Computed values

## Tb3Se4 [I-43d]
HSE06 results
remark: 4f levels left out
computed bandgap energy: 0.00 eV

## Rb2CeNpN4 [P2/m]
HSE06 results
computed bandgap energy: 2.18 eV

## orthorhombic MnFeRu₂ [Imm2, #44]
r2SCAN results
computed bandgap energy: 0.00 eV

## orthorhombic KLi₂Br₃ [Immm, #71]
HSE06 results
computed bandgap energy: 5.54 eV

## cubic Ba₂Rh₃O₉ [I23, #197]
r2SCAN results
computed bandgap energy: 0.00 eV

## rhombohedral CuF₃ [R3̄c, #167]
HSE06 results
computed bandgap energy: 3.73 eV

## tetragonal KLiZnSe₂ [I4̄m2, #119]
HSE06 results
computed bandgap energy: 2.87 eV

## La3O3S [R-3]
HSE06 results
computed bandgap energy: 0.89 eV

## triclinic C₁₈H₁₇FN₂O [P1̄, #2]
HSE06 results
computed bandgap energy: 3.50 eV

## Na5W14O44 [P-1]
HSE06 results
computed bandgap energy: 0.00 eV

## tetragonal Ba₄Hf₃S₁₀ [I4/mmm, #139]
HSE06 results
computed bandgap energy: 1.44 eV

## tetragonal Mg₂AuGa [P4/mmm, #123]
r2SCAN results
computed bandgap energy: 0.00 eV

## trigonal CdZn₄S₅ [P3m1, #156]
GW (G0W0@r²SCAN) results
computed bandgap energy: 2.84 eV
experimental value: CdZn4S5 (alloy, F-43m): band gap 3.25 eV (film, 190 nm, optical absorption)

## C5H13KN2O9P2 [P-1]
HSE06 results
computed bandgap energy: 5.47 eV

## CaBi2O4 [Fdd2]
HSE06 results
computed bandgap energy: 2.21 eV

## orthorhombic LiTiF₄ [Cmmm, #65]
HSE06 results
computed bandgap energy: 3.70 eV

## monoclinic Rb₃NaAg₂Sb₂ [Pm, #6]
r²SCAN+rVV10 results
computed bandgap energy: 1.25 eV

## monoclinic ReH₂Cl₆ [C2/c, #15]
HSE06 results
computed bandgap energy: 2.59 eV

## monoclinic Sr₂InGaN [P2₁/m, #11]
HSE06 results
computed bandgap energy: 0.00 eV

## tetragonal CsReO₄ [I4₁/amd, #141]
HSE06 results
computed bandgap energy: 5.89 eV

## clinopyroxene CaMgGe₂O₆
HSE06 results
computed bandgap energy: 5.17 eV

## monoclinic Hf₂Nb₄C₃P₃ [C2/c, #15]
r2SCAN results
computed bandgap energy: 0.00 eV

## trigonal TbInSnCl₆ [P312, #149]
HSE06 results
remark: 4f levels left out
computed bandgap energy: 4.03 eV

## orthorhombic LaYO₃ [Imma, #74]
HSE06 results
computed bandgap energy: 5.21 eV

## Ba2CaCr2O6 [I4/mmm]
r²SCAN+U results
computed bandgap energy: 0.86 eV

## orthorhombic C₈H₇F₃O [P2₁2₁2₁, #19]
HSE06 results
computed bandgap energy: 5.16 eV

## trigonal RbGa(SeO₄)₂ [P3̄, #147]
HSE06 results
computed bandgap energy: 5.30 eV

## monoclinic Sr₂InSnN [P2₁/m, #11]
HSE06 results
computed bandgap energy: 0.16 eV

## zincblende GaBi
HSE06 results
computed bandgap energy: 0.00 eV

## monoclinic C₁₉H₁₀ClNO₄ [Cc, #9]
HSE06 results
computed bandgap energy: 1.98 eV

## orthorhombic LaAg₅Al₇ [Imm2, #44]
r2SCAN results
computed bandgap energy: 0.00 eV

## Sc4RuAu3 [P4/mmm]
r2SCAN results
computed bandgap energy: 0.00 eV